Simulation summary

- Li2NbBiO6 (space group R-3), (0001)-plane biaxial strain: +1.5%: DFT (PBE) mean atomic volume 11.8 Å³/atom
- Lu4ZrO4Se4 (space group C2/m): DFT (PBE) mean distance between the zirconium site and the 2 closest atoms 2.079 Å
- ZrSi5N8 (space group Pm), with the lattice vectors of GeSi5N8: AM05 (remark: doubtful) CBM effective mass 1.05 m0
- InGa2As3 (space group P3m1): r2SCAN meta-GGA (remark: without LO-TO splitting) maximum zone-center phonon frequency (no LO-TO splitting) 258 1/cm
- TaSe2, sheet, +2% biaxial strain in its plane: PBE+SOC average DOS within approximately ±0.2 eV of the Fermi level 0.739 states/eV per atom
- beta-Si3N4: DFT (PBEsol) ε(0) 8.2 [observed: static permittivity = 7.9 (ceramic, hot-pressed, at 10 GHz)]
- W3MoFe8 (space group P3m1): EAM (force field) elastic constant C44 86.04 GPa
- GeSi5C6 (space group P3m1), (0001)-plane biaxial strain: -3%: GFN1-xTB (tight binding) E_strain 32.33 meV per atom, average in-plane stress (tensile positive) -15.75 GPa
- In3Sb3SeTe8 (space group Cm), (001) biaxial strain, ε∥ = +1.6%, ε⊥ = 0: PET-OMat-S+D3(BJ) (machine-learned potential) E_strain 4.638 meV per atom, average in-plane stress (tensile positive) 1.472 GPa
- NiAg (space group P-6m2): revPBE (remark: without LO-TO splitting) maximum zone-center phonon frequency (no LO-TO splitting) 232 1/cm
- InBP2 (space group P-4m2), (001)-plane biaxial strain: +1%: GW (G0W0@PBE) calculated electronic band gap 0.70 eV
- rock-salt LaN (space group Fm-3m): PET-MAD-S 1.6 (machine-learned potential) mean atomic volume 17.9 Å³/atom [observed: volume = 18.62 Å³/atom (diffraction)]
- Zn3S2Se (space group P3m1), (11-20) biaxial strain, ε∥ = +2.4%, ε⊥ = 0: PBE+D3(BJ) CBM effective mass 0.13 m0
- Ag2Fe2B2O7 (space group Cc): PBE+U E_form -1.75 eV atom⁻¹
- ScGe (space group Cmcm), (100) biaxial strain, ε∥ = +1%, ε⊥ = 0: DFT (PBEsol) mean nearest-neighbor separation 2.693 Å, distance from scandium to the closest atom in its first coordination shell 2.765 Å, maximum first-shell Sc–neighbour separation r_max 3.030 Å
- TiSi2O6 (space group C222), ε = -2.4% along [010], all other strain components zero: DFT (PBE) lowest zone-center optical phonon frequency (negative if imaginary) -82.29 1/cm, average high-frequency dielectric constant 2.755
- FeCo (space group R-3m): DFT (PBE) E_form 0.06 eV atom⁻¹
- LaFeO3 (space group Pm-3m), at a pressure of 1.5 GPa: PET-OMat-S (machine-learned potential) mean atomic volume 12.2 Å³/atom [observed: LaFeO3 (Pnma) at ambient pressure: volume = 12.10 Å³/atom (50 K, diffraction)]
- GeSi3 (space group Imm2), (010)-plane biaxial strain: +1.5%: DFT (PBEsol) a-axis lattice constant 3.932 Å, b-axis lattice constant 12.72 Å, length of lattice vector c 6.801 Å, crystallographic density Dx 3.063 g cm⁻³, mean nearest-neighbor separation 2.383 Å, distance from germanium to the closest atom in its first coordination shell 2.412 Å
- cuprite Cu2O, (001)-plane biaxial strain: +2.4%: DFT (PBEsol) mean atomic volume 12.8 Å³/atom [observed: unstrained Cu2O (Pn-3m): volume = 12.97 Å³/atom (diffraction)]
- IrFe (space group R-3m): DFT (PBE) net magnetization 0.00 μ_B/atom
- RuAl (space group P4/mmm), with the lattice vectors of RuNi: revPBE average DOS within approximately ±0.2 eV of the Fermi level 1.010 states/eV per atom, average Fermi velocity 5.015 10⁵ m/s
- alpha-NiS: PET-OMat-S (machine-learned potential) lowest zone-center optical phonon frequency (negative if imaginary) 99.97 1/cm
- HfTi4V2N7 (space group R3m): DFT (PBEsol) (remark: doubtful: it includes the strain energy of another functional's geometry) E_form -1.93 eV atom⁻¹
- InGa2N3 (space group Imm2): DFT (PBEsol) a-axis lattice constant 3.278 Å, b-axis lattice constant 9.884 Å, length of lattice vector c 4.671 Å, crystallographic density Dx 6.501 g cm⁻³, mean nearest-neighbor separation 1.976 Å
- WC-type HfN: optB88-vdW DOS(EF) 0.900 states/eV per atom, average Fermi velocity 3.129 10⁵ m/s
- BaSnBr4 (space group P4/nmm): rVV10 (remark: without LO-TO splitting) maximum zone-center phonon frequency (no LO-TO splitting) 178 1/cm
- FeCoNi2 (space group Pmma): revPBE E_form -0.07 eV atom⁻¹
- Ni3In2PBr (space group R3m), (0001)-plane biaxial strain: +2%: r2SCAN meta-GGA average DOS within approximately ±0.2 eV of the Fermi level 0.411 states/eV per atom
- TiS2, nanosheet: TPSS lowest zone-center optical phonon frequency (negative if imaginary) 121.0 1/cm
- ScBi2FeO6 (space group R3), (0001)-plane biaxial strain: +1%: PET-OMat-S (machine-learned potential) (remark: not the ground state) E_strain 2.342 meV per atom, average in-plane stress (tensile positive) 2.694 GPa
- BN (space group P-6m2), (0001) biaxial strain, ε∥ = +4.5%, ε⊥ = 0: vdW-DF lowest zone-center optical phonon frequency (negative if imaginary) 74.76 1/cm